Simulation summary

| crystal | experiment | functional | bulk modulus [GPa] |
|---|---|---|---|
| otavite (CdCO₃) | bulk modulus = 97 GPa | vdW-DF-cx, Reuss's bound, as under hydrostatic pressure | 94 |
| cubic TiC | bulk modulus = 242 GPa (cubic, polycrystal, 293 K) | OFR2 | 264 |
| Ti₂InC MAX phase | bulk modulus = 148 GPa (211 MAX phase, hexagonal, powder, 300 K, high-pressure synchrotron XRD in DAC) | AM05 | 139 |
| MgSiO₃ ilmenite | bulk modulus = 212 GPa (ilmenite, adiabatic) | RPBE | 176 |